Computed values

With SCAN+rVV10, we obtain for TeSeO₄ (space group Pmc2₁, #26) a volume of 14.3 Å³/atom. Measurements on TeSeO4 (P1) find a volume of 15.14 Å³/atom (diffraction). With hybrid DFT (HSE06), we obtain for chalcopyrite ZnSnAs2 (space group I-42d) (-1.6% uniaxial strain along [001]) a volume of 25.4 Å³/atom. Experiment gives unstrained ZnSnAs2 (I-42d) a volume of 25.04 Å³/atom (diffraction). Calculations on Zr2CdZn6 (space group P6/mmm) with SG4 yield a volume of 16.6 Å³/atom. With r²SCAN+D3(BJ)-ATM, we obtain for tetragonal scheelite BiVO4 (space group I41/a) (+2% biaxial strain in the (001) plane) an energy relative to the unstrained cell of 7.001 meV/atom and a mean in-plane stress, positive in tension of 4.321 GPa. Calculations on Pt₂TiZrSi₂ (space group P4̄m2, #115) (-2.4% biaxial strain parallel to (100)) with DFT (r2SCAN) (remark: doubtful) yield a mean electronic relative permittivity of 15.73 and a long-wavelength refractive index (mean over directions) of 3.966. Calculations on YNa₂KCl₆ (space group R3, #146) with DFT-PBEsol yield an energy of formation of -2.10 eV/atom. With rMS-RPBEl, we obtain for SnWO5 (space group Amm2) (on the lattice of IrWO5) a density of states within about 0.2 eV of the Fermi level of 0.128 states/eV per atom. With DFT-PBEsol, we obtain for SnGaZn₂Au₄La₂ (space group C222, #21) an energy of formation of -0.61 eV/atom.